Simulation summary

Formula; Space group; System; Functional; Remark; Calculated E_gap [eV]; expt.
ScGe2InTe5; #156; -; r²SCAN+rVV10; -; 0.00; -
LiWO2; #166; -; AM05; -; 0.00; -
Lu2ScGa9; #164; -; DFT-PBE; -; 0.00; -
PdNi3In2; #187; -1.5% biaxial strain in the (0001) plane; DFT-PBEsol; -; 0.00; -
Ge2Bi2Te5; #8; -; GW (G0W0@PBE); doubtful: the k-points may have missed a band edge, or a crossing of bands; 0.43; -
Zn2STe; #160; +1.5% uniaxial strain along [0001]; DFT-HSE06; -; 1.16; unstrained ZnS0.5Te0.5 (alloy): band gap 2.36 eV
NaLiTa2O6; #146; -4.5% uniaxial strain along [11-20]; HSE06@PBE; -; 5.16; -
cadmium metastannate; #12; +1% biaxial strain in the (001) plane; DFT-PBE; -; 0.51; unstrained CdSnO3 (Pnma): optical gap 3.0 eV (at an unstated temperature)